Simulation summary

[GGA-PBEsol] (010) TiVSi4 surface (Amm2), film 7.0 angstroms in thickness: electronic density of states near the Fermi level (within about 0.2 eV) = 0.540 states/eV per atom
[GGA-PBEsol] cesium monofluorophosphate (Cs2PO3F) (Pnma) (remark: doubtful): orientationally averaged effective hole mass (harmonic average) = 6.148 mₑ
[GGA-PBEsol] MgGeO3 (C2/m): E_f = -2.25 eV per atom [expt.: MgGeO3 (phase not stated): formation enthalpy = -1208.3 kJ/mol, or -2.5046 eV/atom (298 K)]
[optB88-vdW] (010) Zr2SiGe surface (Pmn21), film 14.0 angstroms in thickness: E_vac − EF = 3.02 eV
[rev-vdW-DF2] W3Se4S2, two-dimensional (2D) nanosheet (remark: doubtful: the cell and its end members may not have kept one structure): mixing energy relative to isostructural WS2 and WSe2 sheets = -2.053 meV atom⁻¹
[PBE+D3(BJ)] HfZrSe2Te2 (Pm), sheet, 2 layers: cleaving energy = 0.50 J/m2
[r²SCAN] α-germanium(IV) nitride, neutral V_N (site 2 of 4), 28 atoms per supercell: total magnetic moment per cell = 1 Bohr magnetons, maximum site-projected spin moment = 0.051 Bohr magnetons
[LAK] HfO2 (P42/nmc), (100) surface, 8.9 Å film: electron affinity χ = 1.74 eV [expt.: HfO2 (phase not stated): electron affinity = 2.5 eV]
[r²SCAN] Re3MoO12 (P4/mmm), Cl_O (site 4 of 4), site fraction 1/24 (remark: doubtful): ΔE_sub = 2.48 eV
[PBE+D3(BJ)] SnPtS4 (P2/m): orientationally averaged effective hole mass (harmonic average) = 0.485 mₑ
[GGA-PBE] (010) δ-dinickel silicide surface, film 5.6 angstroms in thickness: electronic density of states near the Fermi level (within about 0.2 eV) = 0.617 states/eV per atom
[GGA-PBEsol] (001) orthorhombic barium cerate surface (Pnma), film 6.2 angstroms in thickness: electron affinity χ = 2.76 eV
[GGA-PBE] Sc2TaNbO8 (P2): mean nearest-neighbour (NN) distance of scandium for a coordination number of 6 = 2.133 angstrom
[r²SCAN] In3PAs2 (Imm2): calculated lowest direct bandgap = 0.629 eV [expt.: In3PAs2 (alloy, F-43m): band gap = 0.7 eV (0 K, transmission edge and photoluminescence)]
[r2SCAN+D3(BJ)] 1T-platinum diselenide, two-dimensional (2D) nanosheet, 2-layer stack: E_vac − E_VBM = 5.26 eV
[r²SCAN] (10-10) CaLiAs surface (P-62m), film 12.4 angstroms in thickness: calculated lowest direct bandgap = 1.176 eV
[optB86b-vdW] KNaTaNbO6 (R3m): me* = 0.53 mₑ
[LDA] (100) ε-AuSn2 surface, film 7.1 angstroms in thickness (remark: doubtful: it includes the strain energy of another functional's geometry): γ_surf = 0.83 J/m2
[GGA-PBE] (010) Pt3S2Se4 surface (C2/m), film 5.6 angstroms in thickness (remark: doubtful): E_vac − EF = 5.43 eV
[LDA] WMoSe4 (Pmmn), two-dimensional (2D) nanosheet, 2-layer stack: E_vac − E_VBM = 5.43 eV
[GGA-PBEsol] (001) Co5Ni surface (P2/m), film 18.0 angstroms in thickness: magnetization M = 1.47 μB/atom
[HSE06@PBE] Mg3CdTe4 (P-43m), neutral Cd_i, 32 atoms per supercell: calculated maximum gap around the Fermi energy = 1.074 eV, calculated energy separation between the highest filled and lowest empty states = 0.970 eV [expt.: Mg3CdTe4 (alloy, F-43m): band gap = 2.8 eV (film)]
[rev-vdW-DF2] WMo3Se4Te4 (Pm), As_Te (site 4 of 4), 12.5% As-doped (remark: doubtful): total magnetic moment per cell = 0.294 Bohr magnetons, maximum site-projected spin moment = 0.044 Bohr magnetons
[PBE+D4] BO2N (Pmm2), two-dimensional (2D) nanosheet, 1L nanosheet (remark: doubtful): E_vac − E_VBM = 7.54 eV